When V₈W (space group I4/mmm) is calculated with HSEsol, the mean atomic volume is 13.0 Å3/atom.
When C₅H₈F₄N₂O (space group C2/c) is calculated with r²SCAN+D3(BJ), the mean atomic volume is 8.7 Å3/atom. Experiment gives it a volume of 9.04 Å³/atom (93 K, diffraction).
We ran PET-OMAD-S+D3(BJ) (machine-learned potential) on CdZnSSe (space group P63mc) (+1% biaxial strain in the (10-10) plane) and found that its mean atomic volume is 23.0 Å3/atom.
We ran PET-OMAD-S (machine-learned potential) on BeMg₃S₂Se₂ (space group R3m) and found that its mean atomic volume is 22.0 Å3/atom.
When NaCu₂VS₄ (space group P4̄2m) (uniaxial strain ε = +2.4% along [110]) is calculated with hybrid DFT (HSE06), the mean atomic volume is 25.7 Å3/atom.
We ran BEEF-vdW on WMo₂TiSe₈ (space group P3m1) (uniaxial strain ε = +3.6% along [112̄0]) and found that its mean atomic volume is 23.2 Å3/atom.
When SrHg5P4 (space group P-3m1) is calculated with DFT (r2SCAN), the mean atomic volume is 23.6 Å3/atom.
When MgNi2Al (space group Fm-3m) is calculated with MACE-MPA-0 (machine-learned potential), the mean atomic volume is 13.0 Å3/atom.
We ran DFT-PBEsol on Mo2AsN (space group Pmm2) and found that its mean atomic volume is 12.9 Å3/atom.
We ran MACE-MPA-0 (machine-learned potential) on Hf₆CoSe₂ (space group P6̄2m) and found that its mean atomic volume is 18.9 Å3/atom.
When In₃Al₂N₄As (space group Imm2) is calculated with GAM, the mean atomic volume is 16.2 Å3/atom.
We ran PET-OMAD-S (machine-learned potential) on Ti₃NbSi₂ (space group Cmcm) and found that its mean atomic volume is 15.3 Å3/atom.
When Hf3Ge2 (space group P4/mbm) is calculated with optB88-vdW, the mean atomic volume is 19.0 Å3/atom.
We ran DFT-PBEsol on LiAlHf₂O₆ (space group Pmm2) and found that its mean atomic volume is 12.5 Å3/atom.
When C20H14S2 (space group P21/c) (at 2 GPa) is calculated with rVV10, the mean atomic volume is 8.9 Å3/atom. Measurements on C20H14S2 (P21/c) at ambient pressure find a volume of 10.11 Å³/atom (93 K, diffraction).
When Ti₂CrPt (space group Ama2) is calculated with r²SCAN+rVV10 (remark: not the ground state; doubtful), the mean atomic volume is 15.0 Å3/atom.
We ran DFT (r2SCAN) on YbMn2Sn2 (space group I4/mmm) (remark: not the ground state; doubtful) and found that its mean atomic volume is 23.4 Å3/atom.
When NaCaLaBr₆ (space group P3) is calculated with hybrid DFT (HSE06), the mean atomic volume is 28.4 Å3/atom.
We ran r²SCAN+D3(BJ) on C4H8N10O8 (space group P-1) (-0.8% biaxial strain in the (010) plane) and found that its mean atomic volume is 9.4 Å3/atom. In the lab, unstrained C4H8N10O8 (P-1) shows a volume of 9.79 Å³/atom (296 K, diffraction).
When BaSrPb4O6 (space group Amm2) is calculated with DFT-PBEsol, the mean atomic volume is 20.7 Å3/atom.
When Cs₂InBiI₆ (space group Fm3̄m) is calculated with DFT (LDA), the mean atomic volume is 45.0 Å3/atom.
We ran SevenNet-0 (machine-learned potential) on Li2USe3 (space group C2/m) and found that its mean atomic volume is 22.8 Å3/atom.
When Ba₂TaPt₄Si₃ (space group P4̄m2) is calculated with DFT (r2SCAN), the mean atomic volume is 20.1 Å3/atom.
When CoNiAu2Sn8 (space group Pmmm) is calculated with MACE-MPA-0 (machine-learned potential), the mean atomic volume is 23.4 Å3/atom.
When Tl₃AsSeS₂ (space group Cm) is calculated with rev-vdW-DF2, the mean atomic volume is 27.9 Å3/atom.
We ran DFT-PBEsol on CaCoS₂O₈ (space group C2/m) (uniaxial strain ε = -1% along [100]) and found that its mean atomic volume is 12.1 Å3/atom.
When VRh3 (space group Pm-3m) is calculated with TM, the mean atomic volume is 13.5 Å3/atom. In the lab, VRh3 (Pm-3m) shows a volume of 13.55 Å³/atom (diffraction).
When Nb₃V₂W₃ (space group Immm) is calculated with hybrid DFT (HSE06), the mean atomic volume is 15.9 Å3/atom.
We ran DFT-PBEsol on Ba₂PtNiSb₂ (space group P6̄m2) and found that its mean atomic volume is 28.1 Å3/atom.
We ran DFT-PBEsol on MnP-type molybdenum monoarsenide (uniaxial strain ε = -0.75% along [010]) and found that its mean atomic volume is 15.8 Å3/atom.
When MgCd3Hg2Te6 (space group C2) is calculated with hybrid DFT (HSE06), the mean atomic volume is 35.1 Å3/atom.
When TiPt2SSe5 (space group P3m1) is calculated with r²SCAN+D3(BJ), the mean atomic volume is 21.2 Å3/atom.